Simulation summary

According to rigid-ion Morse (force field), ordered Sn0.5Si0.5O2 (space group Cmmm) (sheared by +4.5% between the [100] and [010] axes) (remark: without LO-TO splitting) has an ω_max(Γ) of 939 cm⁻¹.

According to GGA-PBEsol, Ba2ZrPbO6 (space group P4/mmm) (ε_[110] = +2%, uniaxial) has a strain energy per atom of 3.549 meV per atom and a uniaxial stress (+ tensile, − compressive) of 3.906 GPa.

According to optB88-vdW, 2H-tungsten(IV) selenide has an elastic constant C33 of 45.32 GPa, an elastic constant C44 of 12.77 GPa and a Poisson's ratio ν_H in the Hill approximation of 0.221. When WSe2 (2H, P63/mmc) is measured, the C33 is 52.1 GPa (few layers, 300 K, Raman spectroscopy with linear chain analysis) and the C44 is 18.6 GPa (few layers, 300 K, Raman spectroscopy with linear chain analysis).

According to PET-OMat-S (machine-learned potential), Hg5S3Se2 (space group I-4m2) has a lowest optical phonon frequency at Γ (imaginary shown as negative) of 19.99 cm⁻¹.

At the PBE0 level, ordered Mg0.5Zn0.5O (space group Cm) shows a computed E_g^dir of 4.377 eV. As measured, Mg0.5Zn0.5O (alloy, P63mc) has a band gap of 4.5 eV (film).

At the LDA+U level, Hf3VS8 (space group P-3m1) (+2% (0001) biaxial strain, out-of-plane dimension fixed) shows a highest spin magnetic moment among all atomic sites of 0.308 μ_B.

At the GGA-PBEsol level, ordered Sc0.75In0.25N (space group C2/m) (ε_biax = +1% in the (001) plane) shows a maximum first-shell bond length around indium of 2.338 Å and a strain component in the direction normal to (001) of -0.625 %.

According to WC, Ag2PbO2 (silver plumbite) (space group C2/c) (ε_[100] = -3%, uniaxial) has a strain energy per atom of 1.653 meV per atom and a uniaxial stress (+ tensile, − compressive) of -0.985 GPa.

According to GGA-PBEsol, fcc platinum has a mean atomic volume of 15.0 A^3/atom. When Pt (Fm-3m) is measured, the volume is 15.08 Å³/atom (diffraction).

At the MACE-MPA-0 (machine-learned potential) level, SnHfGe2 (space group R3m) shows a mean atomic volume of 28.9 A^3/atom.

At the PET-OMat-S (machine-learned potential) level, Mo6PbS8 (space group R-3) shows a formation energy per atom of -0.70 eV atom⁻¹.

At the GGA-PBEsol level, W2MoO9 (space group Cmmm) (remark: doubtful: the gap is so narrow that the bands may be inverted) shows a hole eff. mass (directional harmonic avg.) of 1.851 m_0.